DFT results

an optimally tuned hybrid with spin-orbit coupling gives Cs1 Te3 Y1 Zn1 (Cmcm, #63) a calculated band gap Eg of 2.43 eV.
r2SCAN gives Ba2Ni (C2/m) a calculated band gap Eg of 0.00 eV.
DD-r²SCANH with spin-orbit coupling gives ordered CdTe0.8S0.2 (I-4, #82) a calculated band gap Eg of 1.66 eV.
r²SCANh gives Ge1 O28 Sn3 Ti4 Y8 (P2/m, #10) a calculated band gap Eg of 4.32 eV.
HSE06 gives Al12 N24 Pr1 Sc11 (Pm, #6) (remark: 4f levels left out) a calculated band gap Eg of 3.94 eV.
r2SCAN gives Cu4 Ni3 Zn1 (P4/mmm, #123) a calculated band gap Eg of 0.00 eV.
HSE06 gives YCuAsO (P4/nmm) a calculated band gap Eg of 0.00 eV.
DD-r²SCANH with spin-orbit coupling predicts that B2 Ba2 Cl1 O6 Y1 (P21/m, #11) has a calculated band gap Eg of 7.45 eV.
HSE06+D3 predicts that Cd1 Hg2 S4 Zn1 (I-42m, #121) has a calculated band gap Eg of 1.46 eV.
r2SCAN gives O7 Tl4 V2 (P-3m1, #164) a calculated band gap Eg of 2.66 eV.
r²SCAN+rVV10 predicts that Cd1 Mg2 Se2 Te1 (Cc, #9) has a calculated band gap Eg of 2.24 eV.
HSE06 gives Li2GeTeO6 (R3) a calculated band gap Eg of 5.26 eV. In the lab, it shows a band gap of 4.65 eV (powder, diffuse reflectance).
HSE06 predicts that La1 Sc1 Te3 (Pnma, #62) has a calculated band gap Eg of 0.23 eV.
evGW0 predicts that Ge1 O5 Sn3 (P21, #4) has a calculated band gap Eg of 3.12 eV.
HSE06 gives O10 Sn1 Ti4 (P-1, #2) a calculated band gap Eg of 3.46 eV.
HSE06 predicts that langasite-type La3Ga5ZrO14 has a calculated band gap Eg of 5.64 eV.